r2SCANh run on Li2MnF6 (space group P42/mnm) finished: computed band gap = 4.74 eV
r2SCAN run on Cu9O2(PO4)4(OH)2 (space group P-1) finished: computed band gap = 1.13 eV
r2SCAN+U+rVV10 run on Rb2MoBr6 (space group P4/mnc) finished: computed band gap = 0.94 eV
HSE06 run on CuScS2 (space group P3m1) finished: computed band gap = 1.89 eV [measured: band gap = 2.05 eV (powder, diffuse reflection spectroscopy)]
PBE run on CaRu6B4 (space group P-6m2) finished: computed band gap = 0.00 eV
DD-r2SCANH with spin-orbit coupling run on LiYS2 (space group R-3m) finished: computed band gap = 3.41 eV
r2SCAN run on Tl3VO4 (space group Pmc21), treated as non-magnetic finished: computed band gap = 2.82 eV
r2SCAN run on LiBeSb (space group F-43m) finished: computed band gap = 1.10 eV
G0W0 with spin-orbit coupling run on PbBrCl (space group P-62m) finished: computed band gap = 3.63 eV
r2SCAN run on Ba2CdTe3 (space group Pnma) finished: computed band gap = 1.87 eV
HSE06 run on ZnGaAlTe4 (space group I-4) finished: computed band gap = 1.93 eV
HSE06 run on CsNa2Bi (space group Fm-3m) finished: computed band gap = 0.64 eV